{"formula": "Ti-Cu-Al compound TiCuAl₂", "sg": "P4/mmm", "xc": "PW91", "remark": "without LO-TO splitting", "highest optical phonon frequency at Γ [1/cm]": 372}
{"formula": "Pd2CuIn", "sg": "P3m1", "xc": "r2SCAN", "remark": "without LO-TO splitting", "highest optical phonon frequency at Γ [1/cm]": 228}
{"formula": "Al₂InN₂Sb", "sg": "I4̄m2", "xc": "PBEsol", "remark": "without LO-TO splitting", "highest optical phonon frequency at Γ [1/cm]": 647}
{"formula": "Ti-Rh-Cu compound Ti₂RhCu", "sg": "P4mm", "xc": "PBEsol", "remark": "without LO-TO splitting", "highest optical phonon frequency at Γ [1/cm]": 295}
{"formula": "rutile SnO₂", "case": "(001) plane strained biaxially by -3%", "xc": "MACE-MPA-0+D3(BJ) (machine-learned potential)", "remark": "without LO-TO splitting", "highest optical phonon frequency at Γ [1/cm]": 784, "measured": "unstrained SnO2 (rutile, P42/mnm): highest zone-centre phonon = 776 cm⁻¹ (single crystal, B2g, Raman)"}
{"formula": "sulvanite Cu3NbSe4", "sg": "P-43m", "xc": "PBEsol", "remark": "without LO-TO splitting", "highest optical phonon frequency at Γ [1/cm]": 316}
{"formula": "titanium tantalum tungsten carbide TiTaWC₃", "sg": "I4mm", "xc": "PET-OMat-S (machine-learned potential)", "remark": "without LO-TO splitting", "highest optical phonon frequency at Γ [1/cm]": 694}
{"formula": "Ru-Ag-Cu compound RuAgCu₂", "sg": "P4/mmm", "xc": "PBEsol", "remark": "without LO-TO splitting", "highest optical phonon frequency at Γ [1/cm]": 241}
{"formula": "B1 HfC", "case": "external pressure of 4 GPa", "xc": "PBE", "remark": "without LO-TO splitting", "highest optical phonon frequency at Γ [1/cm]": 441}
{"formula": "half-Heusler PdLuSb", "sg": "F4̄3m", "xc": "PBEsol", "remark": "without LO-TO splitting", "highest optical phonon frequency at Γ [1/cm]": 161}
{"formula": "LuScInN3", "sg": "I4mm", "xc": "PET-MAD-S 1.6 (machine-learned potential)", "remark": "without LO-TO splitting", "highest optical phonon frequency at Γ [1/cm]": 585}
{"formula": "scandium gallium aluminum nitride ScGaAl₂N₄", "sg": "P4mm", "xc": "SevenNet-l3i5+D3(BJ) (machine-learned potential)", "remark": "without LO-TO splitting", "highest optical phonon frequency at Γ [1/cm]": 784}
{"formula": "YCaGeH", "sg": "P6̄m2", "xc": "LDA", "remark": "without LO-TO splitting", "highest optical phonon frequency at Γ [1/cm]": 1283}
{"formula": "titanium tantalum germanide TiTaGe₂", "sg": "R3̄m", "xc": "PBEsol", "remark": "without LO-TO splitting", "highest optical phonon frequency at Γ [1/cm]": 286}
{"formula": "2H delafossite AlAgO₂", "xc": "PET-OMAD-S (machine-learned potential)", "remark": "without LO-TO splitting", "highest optical phonon frequency at Γ [1/cm]": 761, "measured": "AlAgO2 (3-layer polytype, R-3m): highest zone-centre phonon = 711 cm⁻¹ (powder, Raman)"}
{"formula": "tungsten titanium carbide WTiC", "sg": "Cmmm", "xc": "PET-MAD-S 1.6 (machine-learned potential)", "remark": "without LO-TO splitting", "highest optical phonon frequency at Γ [1/cm]": 797}
{"formula": "ordered Mg₀.₅Zn₀.₅O", "sg": "P6̄m2", "case": "uniaxial strain ∥ [11̄00]: +2%, transverse dimensions constant", "xc": "rigid-ion Morse (force field)", "remark": "without LO-TO splitting", "highest optical phonon frequency at Γ [1/cm]": 622}
{"formula": "Mo3Ag", "sg": "P4/mmm", "xc": "PET-OMAD-S (machine-learned potential)", "remark": "without LO-TO splitting", "highest optical phonon frequency at Γ [1/cm]": 263}
{"formula": "Ba2NBr", "sg": "R-3m", "xc": "PBEsol", "remark": "without LO-TO splitting", "highest optical phonon frequency at Γ [1/cm]": 349}
{"formula": "Li-Au-Al compound LiAu₂Al", "sg": "Fm3̄m", "xc": "LDA", "remark": "without LO-TO splitting", "highest optical phonon frequency at Γ [1/cm]": 387}
{"formula": "Ti-Ta-W compound TiTaW₂", "sg": "Cmm2", "xc": "r2SCAN", "remark": "without LO-TO splitting", "highest optical phonon frequency at Γ [1/cm]": 220}
{"formula": "L12 Cu₃Pt", "xc": "PET-OMat-S (machine-learned potential)", "remark": "without LO-TO splitting", "highest optical phonon frequency at Γ [1/cm]": 226}
{"formula": "niobium antimonide NbSb₂", "sg": "C2/m", "xc": "PET-OMAD-S (machine-learned potential)", "remark": "without LO-TO splitting", "highest optical phonon frequency at Γ [1/cm]": 238}
{"formula": "rock-salt NaBr", "sg": "Fm-3m", "xc": "PBEsol", "remark": "without LO-TO splitting", "highest optical phonon frequency at Γ [1/cm]": 137, "measured": "NaBr (Fm-3m): highest zone-centre phonon = 135 cm⁻¹ (film, far-infrared transmission)"}
{"formula": "W-Ir-Al compound WIr₂Al", "sg": "P4/mmm", "xc": "PBEsol", "remark": "without LO-TO splitting", "highest optical phonon frequency at Γ [1/cm]": 367}
{"formula": "Ta-Ir-Ni-Al compound TaIrNiAl", "sg": "P4mm", "xc": "PBEsol", "remark": "without LO-TO splitting", "highest optical phonon frequency at Γ [1/cm]": 341}
{"formula": "Cu3Au-type Cu₃Pd", "xc": "r2SCAN", "remark": "without LO-TO splitting", "highest optical phonon frequency at Γ [1/cm]": 243}
{"formula": "Rh-Ag compound Rh₃Ag", "sg": "P4/mmm", "xc": "PBE", "remark": "without LO-TO splitting", "highest optical phonon frequency at Γ [1/cm]": 236}
{"formula": "rock-salt CaS", "sg": "Fm3̄m", "case": "external pressure of 4 GPa", "xc": "PBE", "remark": "without LO-TO splitting", "highest optical phonon frequency at Γ [1/cm]": 246, "measured": "CaS (Fm-3m) at ambient pressure: highest zone-centre phonon = 232 cm⁻¹ (infrared spectroscopy)"}
{"formula": "fluorite-type TiH₂", "case": "external pressure of 6 GPa", "xc": "PBEsol", "remark": "without LO-TO splitting", "highest optical phonon frequency at Γ [1/cm]": 1362}
{"formula": "rock-salt RbI", "sg": "Fm-3m", "case": "at 2 GPa", "xc": "PET-OMAD-S (machine-learned potential)", "remark": "without LO-TO splitting", "highest optical phonon frequency at Γ [1/cm]": 97, "measured": "RbI (Fm-3m): highest zone-centre phonon = 76 cm⁻¹ (film, far-infrared transmission)"}
{"formula": "kotulskite (PdTe)", "xc": "LDA", "remark": "without LO-TO splitting", "highest optical phonon frequency at Γ [1/cm]": 191}